First-principles data

Ga$_{4}$CdSb$_{4}$S (space group R3m, rhombohedral)
functional: r2SCAN
volume: 28.2 Å3/atom

Nb$_{6}$TaMo intermetallic (space group Cmcm, orthorhombic)
functional: PET-OMAD-S (machine-learned potential)
compression modulus: 162 GPa

Ba₂AuN(112̄0) surface (space group #160), film 7.9 angstroms in thickness
functional: HSE06
ionisation energy: 2.98 eV

GaAl$_{2}$P$_{2}$As (space group Imm2, orthorhombic), Mg$_{Al}$ center (next to 2 As and 2 P), 1-in-10 replacement
functional: r2SCAN
length of lattice vector a: 3.939 Å
cell parameter along the b axis: 3.890 Å
c lattice constant: 16.76 Å
doped-site bond distance d$_{avg}$, averaged over the 4 nearest neighbours: 2.525 Å
volumetric strain based on volume per atom: 1.042 %

zirconium tin selenide (ZrSnSe$_{4}$) (space group P2$_{1}$/m, monoclinic), isolated sheet, 2 ML
functional: HSE12s
ionisation energy: 6.52 eV

La$_{2}$Zn$_{2}$Al$_{3}$ intermetallic (space group P2$_{1}$/m, monoclinic), neutral V$_{Zn}$ center, supercell size: 28 atoms
functional: r²SCAN+SOC
DOS near E$_{F}$ (about ±0.4 eV): 0.630 states/eV per atom

ZrIr$_{4}$Sn$_{6}$ intermetallic (space group I$\bar{4}$2m, tetragonal), (001) surface plane, 4.8 Å thick film
functional: r2SCAN
calculated bandgap energy: 0.00 eV

InSiS$_{3}$, isolated sheet
functional: r2SCAN
ionisation energy: 6.59 eV

NbAuAl intermetallic (space group I4mm, tetragonal)
functional: PET-MAD-S 1.6 (machine-learned potential)
volume: 16.7 Å3/atom

MnFe$_{2}$Ni intermetallic (space group I4/mmm, tetragonal)
functional: PBEsol
remark: doubtful
length of lattice vector a: 3.455 Å
c lattice constant: 7.151 Å

hafnium nickel telluride (HfNi$_{2}$Te$_{3}$) (space group C2/m, monoclinic), (001) surface plane, 7.1 Å thick film
functional: PBEsol+DMFT
calculated bandgap energy: 0.00 eV

Fr₂AgAsBr₆ (space group #225), Cs_Fr, 1-in-8 replacement
functional: PBEsol
ΔE$_{sub}$: -0.16 eV

Ba$_{2}$SnBi$_{2}$ intermetallic (space group P4/mbm, tetragonal)
functional: MGGAC
remark: doubtful
DOS near E$_{F}$ (about ±0.2 eV): 0.377 states/eV per atom

TiCo2Si (space group Fm-3m)
functional: LDA
magnetic moment per atom: 0.38 μB per atom
expt.: saturation moment per atom 0.49 μB (L2_1)

Mg$_{4}$PdAl intermetallic (space group I422, tetragonal)
functional: r2SCAN
volume: 19.5 Å3/atom

PtCs$_{2}$F$_{4}$Cl$_{2}$(100) surface (space group I4/mmm, tetragonal), 3.5 Å thick film
functional: HSE12
calculated minimum direct band gap: 4.420 eV

ScAg2Zn (space group P4mm), (110) surface, 4.7 Å film
functional: r2SCAN
work function Φ: 3.87 eV

Co$_{2}$AgAl intermetallic (space group P3m1, trigonal), (11$\bar{2}$0) surface plane, 4.0 Å thick film
functional: PBEsol
magnetic moment per atom: 0.85 μB per atom

ordered Cd$_{0.75}$Hg$_{0.25}$Te (space group Amm2, orthorhombic)
functional: MACE-MPA-0+D3(BJ) (machine-learned potential)
energy relative to the composition-weighted average of CdTe and HgTe in their P42/mnm forms: 0.165 meV per atom

sodium aluminum nitride (NaAl$_{11}$N$_{12}$) (space group R3, rhombohedral), pair in the far arrangement
functional: HSE06
remark: doubtful: the cell, or its vacuum, may be too small for this result
total spin moment per cell: 2 μB

Al$_{7}$As$_{4}$Sb$_{3}$ (space group Imm2, orthorhombic), neutral H$_{i}$ center, supercell size: 70 atoms
functional: r2SCAN
calculated largest E$_{g}$ near the Fermi energy: 1.149 eV
calculated HOMO-LUMO energy gap ΔE$_{HL}$: 0.000 eV
expt.: Al7As4Sb3 (alloy, F-43m): band gap 1.64 eV (film, photocurrent spectrum)

Ti5TaRu6 (space group Immm), (001) surface, 13.0 Å film
functional: r²SCAN+SOC
DOS near E$_{F}$ (about ±0.2 eV): 0.581 states/eV per atom

Fe$_{5}$CoPt$_{2}$ intermetallic (space group I4/mmm, tetragonal), neutral Fe$_{Pt}$ center, supercell size: 32 atoms
functional: PBEsol
avg. 1NN radial relaxation around the defect (+ outward, − inward): -0.036 Å
maximum host-atom displacement: 0.038 Å

ordered Hg$_{0.75}$Zn$_{0.25}$S (space group P$\bar{4}$3m, cubic)
functional: HISS
calculated largest E$_{g}$ near the Fermi energy: 1.431 eV
calculated HOMO-LUMO energy gap ΔE$_{HL}$: 1.431 eV